Simulation summary

| Crystal | Space group | Case | Functional | Remark | Result | experimental value |
|---|---|---|---|---|---|---|
| V2MoMn | - | (110) slab, approximately 8 Å thick | HSEsol | - | work function Φ 4.9 eV | - |
| TaIr3 | R-3m | Nb substituting for Ta (site 1 of 2), 1 in 12 | LDA | - | DOS within ~0.4 eV of EF 0.424 states/eV per atom | - |
| Ni2Nb4S8TeSe3 | P1 | - | rVV10 | - | bulk modulus B 41 GPa | - |
| L12 Ag3In | - | - | PBEsol | - | DOS within ~0.2 eV of EF 0.293 states/eV per atom; Fermi velocity averaged over the Fermi surface 12.28 10⁵ m/s | - |
| Ga4AlSb5 | I-4 | neutral Al-on-Sb antisite (next to 4 Ga), 30-atom cell, from the pure elements | MACE-MPA-0 (machine-learned potential) | - | energy of formation 1.1 eV | - |
| A15 V3Pd | - | Ca atom occupying a vanadium lattice site, x_Ca = 16.7% | PBEsol+SOC | - | DOS within ~0.4 eV of EF 1.218 states/eV per atom; net μ_spin per cell 0.966 μ_B; largest single-site spin moment (m_max) 1.262 μ_B; max. abs. orbital moment on a single atom 0.014 μ_B | - |
| SrRuIrSi2(100) surface | I-4m2 | thickness t = 6.2 Å | HSEsol | - | computed energy gap 0.0 eV | - |
| Sc2HfCu | P4/mmm | - | WC | - | DOS within ~0.2 eV of EF 1.106 states/eV per atom; Fermi velocity averaged over the Fermi surface 2.652 10⁵ m/s | - |
| SrSc4Ni5 | P4/mmm | (110) surface, 9.0 Å film | PBEsol | - | surface energy σ 1.2 J/m² | - |
| KCoCl3 | - | (10-10) slab, approximately 12 Å thick, indexed in the ordered unit cell, with Rb on the outermost K sites | HSE06 | - | IP 6.2 eV | - |
| NbCoB2(010) surface | Pnma | thickness t = 6.3 Å | r2SCAN+rVV10 | - | DOS within ~0.2 eV of EF 0.552 states/eV per atom | - |
| scheelite-type ScVO4 | I41/a | Ni substituting for V, 1 in 4 | PBEsol | - | computed max. energy gap near EF 0.829 eV; computed HOMO-LUMO energy gap ΔEHL 0.000 eV | undoped ScVO4 (I41/amd): optical gap 3.49 eV (77 K, lowest band of the luminescence excitation spectrum) |
| TbAgTe2(001) surface | P-421m | thickness t = 9.4 Å | r2SCAN | not the ground state | largest single-site spin moment (m_max) 5.841 μ_B | - |
| ZrPtPd2(001) surface | Cmcm | thickness t = 4.6 Å | SOGGA | - | DOS within ~0.2 eV of EF 0.682 states/eV per atom | - |
| HfAuCuZn | F-43m | (110) surface, 8.9 Å film | r2SCAN | - | DOS within ~0.2 eV of EF 0.504 states/eV per atom | - |
| Ga2Si2O7 | P21/c | - | PBEsol | without LO-TO splitting | highest-frequency Γ mode without LO–TO splitting 1166 cm^-1 | - |